Calculated properties

GaP (R3̄m, #166), neutral P monovacancy, 28-atom cell by GGA-PBEsol => calculated widest gap near the Fermi level 0.479 eV, calculated gap between filled and empty levels 0.000 eV [measured: undoped GaP (phase not stated): band gap 2.3 eV (indirect, approximate)]
Ga2AlP2As (P3m1), Pb substituting for Ga (next to 1 As and 3 P), 1 in 8 by vdW-DF-C09 (remark: doubtful: the moment doesn't fit the electron count, so bands are partly filled on this k-mesh) => calculated widest gap near the Fermi level 0.440 eV, calculated gap between filled and empty levels 0.000 eV
SrAu₂O₄ (I4₁/a, #88), neutral interstitial O, 28-atom cell by r2SCAN meta-GGA => calculated widest gap near the Fermi level 1.946 eV, calculated gap between filled and empty levels 1.946 eV
BaS (I4/mmm, #139), substitutional Sb on the S site, under +1% of biaxial strain in the (001) plane, 12.5% Sb by PBE+D3(BJ) => calculated widest gap near the Fermi level 1.047 eV, calculated gap between filled and empty levels 0.000 eV [measured: undoped BaS (Fm-3m): band gap 3.78 eV]
rock-salt NaF, substitutional Ag on the Na site, 1 in 16 by revTPSS => calculated widest gap near the Fermi level 3.336 eV, calculated gap between filled and empty levels 3.336 eV [measured: undoped NaF (NaCl structure, Fm-3m): band gap 11.6 eV]
CsRbNiF6 (F-43m), Ba substituting for Rb, 1 in 4 by GGA-PBEsol => calculated widest gap near the Fermi level 1.487 eV, calculated gap between filled and empty levels 0.000 eV
CdZnS₂ (R3m, #160), neutral H interstitial, 28-atom cell by GGA-PBE => calculated widest gap near the Fermi level 1.213 eV, calculated gap between filled and empty levels 0.000 eV
GeSiC₂ (P4̄m2, #115) by HSE06 hybrid DFT => calculated widest gap near the Fermi level 2.325 eV, calculated gap between filled and empty levels 2.325 eV
SiGe (Cm, #8) by GGA-PBE => calculated widest gap near the Fermi level 0.478 eV, calculated gap between filled and empty levels 0.478 eV [measured: Si0.5Ge0.5 (alloy, amorphous): optical gap 1.43 eV (film, hydrogenated a-Si,Ge:H, about 50 at.% Ge, magnetron sputtered, Tauc plot)]
fluorite SrF2 (Fm-3m) by HSE06@PBE => calculated widest gap near the Fermi level 9.390 eV, calculated gap between filled and empty levels 9.390 eV
Sb4SSe3I4 (Pm) by vdW-DF-cx => calculated widest gap near the Fermi level 1.260 eV, calculated gap between filled and empty levels 1.260 eV
Mo2S3Se (Pmn21), neutral S vacancy (site 3 of 3), 24-atom cell by GFN1-xTB (tight binding) (remark: doubtful: it relaxed to a cell whose proportions differ from the given one's by over 8%) => calculated widest gap near the Fermi level 0.311 eV, calculated gap between filled and empty levels 0.311 eV [measured: Mo2S3Se (alloy, P63/mmc): optical gap 1.79 eV (1 layer, photoluminescence)]
Ge₃Si₃N₈ (P6̄, #174) by MS2 => calculated widest gap near the Fermi level 3.352 eV, calculated gap between filled and empty levels 3.352 eV
Ga3YN4 (P3m1) by HSE06@PBE => calculated widest gap near the Fermi level 2.744 eV, calculated gap between filled and empty levels 2.744 eV
HfTiO4 (Pmc21), Nb substituting for Hf, 1 in 4 by HSE06 hybrid DFT (remark: doubtful: the run may have ended in a false, metastable or unconverged electronic or spin state) => calculated widest gap near the Fermi level 4.310 eV, calculated gap between filled and empty levels 0.000 eV, net spin moment of the cell 0.000 μB, largest spin moment on one atom 0.000 μB [measured: HfTiO4 (orthorhombic, Pbcn): optical gap 3.42 eV (nanostructure, nanocrystalline sputtered film, allowed indirect transition, optical transmission)]
Ca₃AsCl₃ (Pm3̄m, #221) by AM05 => calculated widest gap near the Fermi level 1.784 eV, calculated gap between filled and empty levels 1.784 eV
InAlPAs (P3m1) by GGA-PBE => calculated widest gap near the Fermi level 0.646 eV, calculated gap between filled and empty levels 0.646 eV
ZrTiO₄ (P2/c, #13), neutral O monovacancy (next to 1 Ti and 2 Zr), 36-atom cell by HSE06 hybrid DFT => calculated widest gap near the Fermi level 3.422 eV, calculated gap between filled and empty levels 0.856 eV [measured: undoped ZrTiO4 (alloy, Pbcn): band gap 3.65 eV (diffuse reflectance at room temperature)]
MgCdSn₂O₆ (R3, #146), substitutional Nb on the Sn site (site 1 of 2), 1 in 8 by vdW-DF2 => calculated widest gap near the Fermi level 1.978 eV, calculated gap between filled and empty levels 0.000 eV
MgZn₄O₅ (R3m, #160), neutral Zn monovacancy (site 1 of 4), 30-atom cell by GGA-PBEsol (remark: doubtful: the moment doesn't fit the electron count, so bands are partly filled on this k-mesh) => calculated widest gap near the Fermi level 0.990 eV, calculated gap between filled and empty levels 0.000 eV [measured: Zn0.8Mg0.2O (alloy, wurtzite, P63mc): optical gap 3.75 eV (film, 300 K, nominal composition, Mg fraction 0.1725 by EDX, Tauc plot of absorption)]
Ga₂AlInO₆ (R3, #146) by HSE06@PBE => calculated widest gap near the Fermi level 4.309 eV, calculated gap between filled and empty levels 4.309 eV
Ba₄Nb₂O₉ (P6₃/m, #176), substitutional Hf on the Nb site, 1 in 4 by HSE03 => calculated widest gap near the Fermi level 4.635 eV, calculated gap between filled and empty levels 0.047 eV, net spin moment of the cell 1 μB, largest spin moment on one atom 0.160 μB
pre-perovskite PbTiO₃ (I4/m, #87), substitutional vanadium on the Ti site, 12.5% V by GGA-PBE => calculated widest gap near the Fermi level 1.782 eV, calculated gap between filled and empty levels 0.469 eV
MgF2 (P3121), O substituting for F, 16.7% O by GGA-PBE => calculated widest gap near the Fermi level 3.827 eV, calculated gap between filled and empty levels 0.829 eV [measured: undoped MgF2 (P42/mnm): band gap 12.2 eV]
NaBH₈O₇ (P1̄, #2), neutral H monovacancy (site 2 of 8), 34-atom cell by HSE06@PBE => calculated widest gap near the Fermi level 4.051 eV, calculated gap between filled and empty levels 2.105 eV, net spin moment of the cell 1 μB, largest spin moment on one atom 0.329 μB
Ge₄SSeTe₂ (Pm, #6), substitutional As on the Se site, 1 in 4 by optB88-vdW => calculated widest gap near the Fermi level 0.270 eV, calculated gap between filled and empty levels 0.000 eV
Cs₂InTlH₆ (Fm3̄m, #225), substitutional Pb on the Tl site, 1 in 4 by RPBE => calculated widest gap near the Fermi level 0.241 eV, calculated gap between filled and empty levels 0.000 eV
Pb₃Sn₂S₄Se (Cm, #8) by GGA-PBE => calculated widest gap near the Fermi level 0.269 eV, calculated gap between filled and empty levels 0.269 eV
WMoSe₂S₂ (P3m1, #156), substitutional Br on the Se site (next to 3 W), 1 in 8 by GGA-PBE => calculated widest gap near the Fermi level 0.375 eV, calculated gap between filled and empty levels 0.000 eV [measured: WMoSe2S2 (alloy, P63/mmc): optical gap 1.74 eV (nanostructure, UV-Vis absorbance)]
Hf₁₂AsS₂₀Se₃ (R3, #146) by PBE0 (remark: doubtful) => calculated widest gap near the Fermi level 1.166 eV
KNbO3 (P4mm), Rb substituting for K, 1 in 8 by HSEsol => calculated widest gap near the Fermi level 2.838 eV, calculated gap between filled and empty levels 2.838 eV
Sc₃InN₄ (Pm3̄m, #221) by r2SCAN meta-GGA => calculated widest gap near the Fermi level 0.836 eV, calculated gap between filled and empty levels 0.836 eV